Computed values

ZnTe (zinc telluride) by DFT (PBE) -> cell volume per atom 29.5 Å3/atom [observed: volume = 28.08 Å³/atom (diffraction)]
trigonal TaReS2Te2 (space group P3m1), -0.75% isotropic strain within the (0001) plane by PBE+D3(BJ) -> cell volume per atom 20.6 Å3/atom
Na2O (space group Pn-3m), on the lattice of Ag2O by HSEsol -> theoretical band gap 2.02 eV
tetragonal ordered Sr0.5Ca0.5TiO3 (space group P4/mmm), cell parameters taken from SrCaZr2O6 by DFT (PBE) (remark: doubtful) -> CBM effective mass 0.68 m₀
cubic Cs3LaBr6 (space group Fm-3m) by DFT (PBEsol) -> cell volume per atom 48.5 Å3/atom
cubic TaFe2 (space group Fd-3m) by DFT (r2SCAN) -> magnetic moment per atom 1.37 μB/atom
trigonal W3VS7Se (space group P3m1), -2.4% isotropic strain within the (0001) plane by DFT (LDA) -> N(E) within ~0.4 eV of EF 0.222 states/eV per atom, largest local spin magnetic moment μ_spin 0.001 μB
SnGe3Si2N8 (space group Pm) by DFT (PBE) -> reciprocal of the direction-averaged inverse hole effective mass 1.719 m₀